Calculated properties

crystal, symmetry, case, method, volume [A^3/atom], measured
cubic ZrZn, Pm-3m, -, DFT-LDA, 17.3, volume 18.56 Å³/atom (diffraction)
Pa2VS6, C2/m, -, r²SCAN+rVV10, 20.2, -
triclinic La4Ni3FeO12, P-1, -, r2SCAN meta-GGA, 11.4, -
Pb4Bi2Se7, R-3m, -, r2SCAN meta-GGA, 29.8, -
monoclinic MgZn2(AsO4)2, P2_1/c, -, r2SCAN meta-GGA, 13.2, -
ScAlO3 perovskite, Pnma, -, HSE06 hybrid DFT, 9.2, volume 9.30 Å³/atom (diffraction)
tetragonal BiAl2Se4, P4/nnc, -, r2SCAN meta-GGA, 28.0, -
monoclinic Ca7CrSn4Se16, C2/m, -, HSEsol, 26.7, -
triclinic Ca8GaCr7F40, P-1, -, r²SCAN+U, 14.1, -
monoclinic Li3TcN3, P2_1/c, -, r2SCAN meta-GGA, 11.4, -
monoclinic KNb3O8, P2_1/m, -, r2SCAN meta-GGA, 15.4, KNb3O8 (Cmcm): volume 14.91 Å³/atom (diffraction)
α-Sn, Fd-3m, -, r²SCAN+rVV10, 34.8, volume 34.19 Å³/atom (diffraction)
FeGaSi, I4mm, -, r2SCAN meta-GGA, 12.3, -
Li2CoSn3O8, R-3m, -, r2SCAN meta-GGA, 12.0, -
monoclinic InGaSnTe, Cc, -, r²SCAN+rVV10, 32.5, -
sinoite (Si2ON2), -, -, r2SCAN meta-GGA, 11.9, volume 11.70 Å³/atom (diffraction)
monoclinic Bi3SbS6, P2_1/m, -, r²SCAN+D4, 25.1, -
trigonal K3Tl(TeO3)2, P-3, -, r2SCAN meta-GGA, 20.5, -
cubic CaW31, Fm-3m, non-spin-polarized, r2SCAN meta-GGA, 16.1, -
rhombohedral MgInPSe, R3m, -, r²SCAN+rVV10, 25.9, -
monoclinic Cu2CdSnSe3S, Cm, -, r²SCAN+rVV10, 23.3, -
triclinic Ag2HgSnTeSe3, P1, -, HSE06+D3, 28.1, -
orthorhombic CaNi2Sn, Pmma, -, r2SCAN meta-GGA, 18.2, -
SnGe11N16, Pm, -, r²SCANh, 12.6, -
CaNiGe, P4/nmm, -, revTPSS, 18.8, -
P4S5, P21/m, -, r²SCAN+rVV10, 23.0, volume 23.20 Å³/atom (diffraction)
Ba5Ru2O10, P63/mmc, -, r2SCAN meta-GGA, 16.2, "volume 16.32 Å³/atom (293 K, diffraction)"
orthorhombic Cu2MoO4, Fddd, -, r²SCAN+rVV10, 13.9, -
monoclinic AgBi7Sb24Se48, Cm, -, r²SCAN+rVV10, 28.4, -
rhombohedral HgInPSe, R3m, -, r2SCAN meta-GGA, 27.4, -
Be15MoS16, I-42m, -, r2SCAN meta-GGA, 15.0, -
tetragonal Y6In3O2, I4/mmm, -, r²SCAN+rVV10, 24.3, -